First-principles data

Formula, Space group, Case, Theory, Mean atomic volume [Å^3/atom], expt.
half-Heusler NiErSb, -, -, DFT-LDA, 20, volume = 20.55 Å³/atom (diffraction)
Zn3Cu3OS5, "P3m1, No. 156", at 3 GPa, PBE+D3(BJ), 16, -
La4N2Te3, Pnnm, -, MACE-MPA-0+D3(BJ) (machine-learned potential), 29, -
BSbO4, "I41/amd, No. 141", -, SevenNet-0 (machine-learned potential), 9, -
Hg2SSe, "R-3m, No. 166", -, DFT (PBEsol), 22, -
Ag2Na2Cl3Br, Pmm2, +1.6% biaxial strain in the (001) plane, DFT (PBE), 24, -
Co2MnK3F9, "P63/mmc, No. 194", -, PBE+U, 15, -
Al2Cu3S6, "R3, No. 146", -, DFT (PBEsol), 19, -